First-principles data

## Mn2OSe (P-4m2), +1% biaxial strain in the (001) plane
PBEsol results
strain perpendicular to the (001) plane: -1.526 %

## alpha-HGaO2
PBEsol results
average volume per atom: 8.2 Å3/atom
measured: volume = 8.22 Å³/atom (293 K, diffraction)